CsPd$_3$Tl$_2$Pb$_3$ (P3m1, trigonal) was studied in DFT (r2SCAN), where its formation energy per atom equals -0.2 eV per atom. When CaSnN2 (R-3m) is measured, the band gap is 2.3 eV (UV-vis diffuse reflectance). CaSnN2 (Pna21) was studied in evGW0, where its calculated band gap equals 2.7 eV. When GdPdCd (P-62m) is measured, the saturation moment per atom is 2.433 μB (4.2 K, magnetization at 5 T). Within DFT (r2SCAN), GdPdCd (P-62m) is found to have a largest atomic magnetic moment of 7.16 Bohr magnetons, a magnetization of 1.33 T, an absolute DOS spin polarization at E$_F$ of 19 % and an E(lowest non-FM order) − E(FM) of 3 meV per magnetic atom. Within r2SCANh, LuBi$_2$O$_4$Br (P4/mmm, tetragonal) is found to have a calculated minimum direct band gap of 2.88 eV, a density ρ of 9.00 g/cm³ and an energy relative to competing phases of -67 meV per atom.